First-principles data

| Compound | Space group | System | Theory | Result | experimental value |
|---|---|---|---|---|---|
| Al4P3As | Amm2 | -3.6% biaxial strain in the (001) plane | GGA-PBE | calculated minimum direct energy gap 1.430 eV | - |
| ordered In0.4Ga0.6P | #160 | at 4 GPa | GFN1-xTB (tight binding) | lowest q = 0 optical phonon frequency ν_opt (minus sign if imaginary) 30.48 cm⁻¹ | - |
| WTaSSe3 | #156 | - | rVV10 | lattice parameter a 3.395 angstrom; c-axis lattice parameter 12.80 angstrom; calculated density 8.241 g/cm^3; average nearest-neighbor distance 2.561 angstrom; minimum distance from Ta to its nearest neighbors 2.609 angstrom; longest Ta–neighbour distance in the first coordination sphere 2.614 angstrom | - |
| Fe3SeTe2 | #99 | uniaxially strained by -3% along [100] | PBE+D3(BJ) | average volume per atom 19.2 A^3/atom | - |
| TiGe3O8 | #71 | in the unit cell of SiGe3O8 | MS2 | directionally averaged hole effective mass (harmonic mean) 1.379 m_0 | - |
| SnNiNd | #62 | - | GGA-PBE | average volume per atom 21.9 A^3/atom | volume 21.29 Å³/atom (diffraction) |
| Ti3HfSe5O3 | #25 | - | GGA-PBE | calculated electronic band gap 0.00 eV | - |
| Si3C5 | P-43m | -2.25% biaxial strain in the (001) plane, other dimensions held | WC | ΔE vs. the undeformed cell 20.20 meV/atom; average in-plane normal stress (+ tensile, − compressive) -15.06 GPa | - |